{"formula": "Sc4AlN5", "sg": "R-3m", "xc": "PBE0", "theoretical smallest direct gap [eV]": 3.109}
{"formula": "Zn3Mn", "sg": "Pm-3m", "xc": "SevenNet-0 (machine-learned potential)", "remark": "not the ground state", "volume [Å³/atom]": 13.8, "observed": "volume = 14.38 Å³/atom (diffraction)"}